formula & space group & case & theory & remark & result & experiment \\
\hline
ScGaN$_2$ & C2/m, No. 12 & lattice fixed to that of ScInN$_2$ & DFT (r2SCAN) & - & computed E$_g$^dir 1.294 eV & - \\
MgHgSeTe & R3m, No. 160 & - & hybrid DFT (HSE06) & - & computed E$_g$^dir 1.010 eV & - \\
Na$_2$LiAg$_3$C$_6$ & R32, No. 155 & [11$\bar{2}$0] axis strained by +2.25%, remaining dimensions unchanged & TASK & - & computed E$_g$^dir 3.445 eV & - \\
AlIn$_3$O$_6$ & R3, No. 146 & - & hybrid DFT (HSE06) & - & computed E$_g$^dir 3.498 eV & - \\
LaAuO$_2$ & P6$_3$/mmc, No. 194 & - & hybrid DFT (HSE06) & - & computed E$_g$^dir 3.763 eV & - \\
magnesium boronitride (Mg$_3$BN$_3$) & P4/mmm, No. 123 & at 15 gigapascals & hybrid DFT (HSE06) & - & computed E$_g$^dir 1.535 eV & - \\
cadmium(II) telluride (CdTe) & - & -0.5% uniaxial strain parallel to [111] & DFT-PBEsol & - & computed E$_g$^dir 0.606 eV & unstrained CdTe (sphalerite, F-43m): band gap = 1.5 eV (at Γ) \\
KLuO$_2$ & P6$_3$/mmc, No. 194 & - & TASK & - & computed E$_g$^dir 6.112 eV & - \\
Ba$_2$LaNbO$_6$ & R$\bar{3}$, No. 148 & +1.6% equibiaxial strain in (0001) & hybrid DFT (HSE06) & - & computed E$_g$^dir 4.652 eV & - \\
NaHgSbS$_4$ & I$\bar{4}$, No. 82 & - & DFT (r2SCAN) & - & computed E$_g$^dir 2.080 eV & - \\
POFCl2 & P21/c & at 8 GPa & DD-RSH-CAM & - & computed E$_g$^dir 9.505 eV & - \\
Na$_3$TaSe$_3$S & Cm, No. 8 & - & HSEsol & - & computed E$_g$^dir 3.468 eV & - \\
Hg$_3$SSe$_2$ & C2/c, No. 15 & - & BEEF-vdW & - & computed E$_g$^dir 1.267 eV & - \\
Ca$_3$GeO & Imma, No. 74 & - & hybrid DFT (HSE06) & - & computed E$_g$^dir 0.618 eV & band gap = 0.8 eV (powder, diffuse reflectance) \\
YScAlN$_3$ & P3m1, No. 156 & [1$\bar{1}$00] axis strained by +2.4%, remaining dimensions unchanged & hybrid DFT (HSE06) & - & computed E$_g$^dir 2.682 eV & - \\
PdPbF$_6$ & R$\bar{3}$, No. 148 & - & hybrid DFT (HSE06) & doubtful: it relaxed to a cell whose proportions differ from the given one's by over 8% & computed E$_g$^dir 3.533 eV & - \\
Ba2As2O7 & Imma & - & vdW-DF-cx & - & computed E$_g$^dir 0.819 eV & - \\
RbCuSe & I4/mmm, No. 139 & - & hybrid DFT (HSE06) & - & computed E$_g$^dir 2.327 eV; harmonic average of the effective mass of holes over crystal directions 1.063 mₑ & - \\
Zr$_3$S$_2$Se$_4$ & P$\bar{3}$m1, No. 164 & -2% equibiaxial strain in (0001) & HSE06+D3(BJ) & - & computed E$_g$^dir 1.243 eV; strain energy per atom 9.426 meV atom⁻¹; avg. in-plane stress (+ = tension) -3.404 GPa & - \\
InGa$_3$PSb$_2$As & Pmm2, No. 25 & [001] axis strained by -3%, remaining dimensions unchanged & hybrid DFT (HSE06) & - & computed E$_g$^dir 0.644 eV; strain energy per atom 7.385 meV atom⁻¹; axial stress under uniaxial loading (tensile positive) -3.007 GPa & - \\
LiNO2 & Imm2 & - & DFT (LDA) & - & computed E$_g$^dir 1.915 eV & - \\
Na$_2$CaCd$_2$Te$_4$ & C2/m, No. 12 & - & evGW0@PBEsol & - & computed E$_g$^dir 2.061 eV & - \\
Al$_5$P$_3$AsSb & R3m, No. 160 & lattice fixed to that of Ga$_5$P$_3$AsSb & hybrid DFT (HSE06) & - & computed E$_g$^dir 1.470 eV & - \\
AlB$_2$N$_2$P & I$\bar{4}$m2, No. 119 & -1.5% uniaxial strain parallel to [001] & DD-RSH-CAM & - & computed E$_g$^dir 2.459 eV & - \\
In3GaP2Sb2 & C2 & +2% biaxial strain in the (100) plane & GW (G0W0@r²SCAN) & - & computed E$_g$^dir 0.595 eV & - \\
In$_2$PbBr$_2$I$_2$ & C2/m, No. 12 & +0.8% equibiaxial strain in (100) & M05 & - & computed E$_g$^dir 3.126 eV & - \\
KLa2NbO6 & C2/m & -1.5% biaxial strain in the (010) plane & hybrid DFT (HSE06) & - & computed E$_g$^dir 5.371 eV; strain energy per atom 4.669 meV atom⁻¹; avg. in-plane stress (+ = tension) -3.254 GPa & - \\
Sr$_4$S$_3$O & C2/m, No. 12 & - & DD-PBE0 & - & computed E$_g$^dir 3.998 eV & - \\
CaMgGe & P63/mmc & on the lattice of CaZnGe & DFT (r2SCAN) & doubtful: the gap is so narrow that the bands may be crossed or inverted & computed E$_g$^dir 0.315 eV & - \\
GeSbSe$_3$ & R$\bar{3}$, No. 148 & - & HISS+SOC & - & computed E$_g$^dir 0.401 eV & - \\
CaCd2ZnO4 & Imma & - & DFT (LDA) & - & computed E$_g$^dir 0.488 eV & - \\
arsenic(III) selenide (As$_2$Se$_3$) & C2/m, No. 12 & [100] axis strained by +3%, remaining dimensions unchanged & HSE06+D3(BJ) & - & computed E$_g$^dir 1.111 eV; strain energy per atom 3.038 meV atom⁻¹; axial stress under uniaxial loading (tensile positive) 1.264 GPa & unstrained As2Se3 (phase not stated): smallest direct gap = 2.0 eV (single crystal, 300 K, optical absorption) \\